According to r²SCAN+rVV10, magnesium indium gallium selenide (MgInGaSe4) (I-4) has an electron effective mass in the ab plane of 0.20 m_0 and an electron effective mass along the c axis of 0.26 m_0.
At the r2SCAN level, the Fe-Ni-Ir compound Fe2Ni6Ir (C2/m) shows a 3d orbital population per Fe atom (occupied states) of 6.6, a normalized first moment of the occupied Fe 3d projected density of states about EF of -3.45 eV, a 3d orbital population per Ni atom (occupied states) of 8.8, a normalized first moment of the occupied Ni 3d projected density of states about EF of -2.25 eV, a 5d orbital population per Ir atom (occupied states) of 8.2 and a normalized first moment of the occupied Ir 5d projected density of states about EF of -3.38 eV.
According to r²SCAN+U+rVV10, cesium lead manganese bromide (Cs2PbMnBr6) (P-3m1) has a magnetization M of 0.0 Bohr magnetons per atom.
According to r2SCAN, hafnium zirconium nitride (HfZr3N) (Cm) has a Fermi-level density of states g(EF) in the presence of SOC of 0.41 per eV per atom and a cohesive energy per atom with spin-orbit coupling (SOC) of 6.31 eV per atom.
According to r²SCAN+rVV10, C3H5CuIN3S (P21/c) has an average volume per atom of 13 Å³ per atom. When it is measured, the volume is 13.71 Å³/atom (293 K, diffraction).
At the r2SCAN level, rubidium bismuth fluoride (Rb2BiF5) (Pnma) shows a mean net atomic charge of Rb from Bader analysis of 0.91 e, a mean net atomic charge of Bi from Bader analysis of 2.23 e and a mean net atomic charge of F from Bader analysis of -0.81 e.
According to r2SCAN, rhodium palladium antimonide (RhPd2Sb4) (C2/m) (remark: metallic, and in good metals electrons carry most of the heat) has a bulk/shear modulus ratio of 2.35, a longitudinal sound velocity vL of 4.31 km/s, a S-wave velocity VS of 2.25 km/s, an average acoustic velocity of 2.52 km/s, a Debye temperature (ΘD) of 269 K and a κL,min of 0.63 W/(m·K).
According to r2SCAN, the Pd-Pt-Au compound Pd3PtAu2 (P4/mmm) has an average volume per atom of 16 Å³ per atom.
According to r2SCAN, the Mg-Ir-Zn compound MgIrZn4 (P6/mmm) has a 5d orbital population per Ir atom (occupied states) of 8.7, a normalized first moment of the occupied Ir 5d projected density of states about EF of -2.66 eV, a 3d orbital population per Zn atom (occupied states) of 10 and a normalized first moment of the occupied Zn 3d projected density of states about EF of -7.83 eV.
According to r²SCAN+rVV10, Ag2GeTe2Se (Cmc21) has an average electron effective mass of 0.09 m_0.
According to r2SCAN, the Hf-Rh-Ga compound HfRhGa4 (Cmcm) has a ρλ figure of merit along the worst transport axis of 30.3 ×10⁻¹⁶ Ω m².
According to r²SCAN+U, Mn8O13F3 (P1) has a magnetization of 1.34 T and a spin polarization P at the Fermi energy of 100 %.
According to HSE06, cerium copper sulfide (CeCuS2) (P21/c) has a calculated E_gap of 2.1 eV.
According to r²SCAN+rVV10 shifted to the HSE06 gap, CuSe2O5 (C2/c) has a refractive index at 589 nm for light polarized along b of 1.98, an index of refraction for 589 nm light polarized perpendicular to the bc-plane of 1.99 and a refractive index nc at 589 nm of 2.08.
According to r2SCAN, magnesium manganese selenide (Mg6MnSe8) (Fm-3m) has a magnetization M of 0.0 Bohr magnetons per atom.
At the r²SCAN+U level, CoMnFe(PO4)3 (Pm) shows an electron density-of-states effective mass of 8.5 m_0, a 300 K effective density of conduction-band states NC of 6.3e+20 cm^-3, an energy of the next same-spin conduction band above the lowest conduction band of 0.07 eV, a ΔE from CBM to opposite-spin CBM of 0.13 eV, an effective mass of a hole (m*h) of 1.9 m_0 and a valence-band density-of-states effective mass of 3.5 m_0.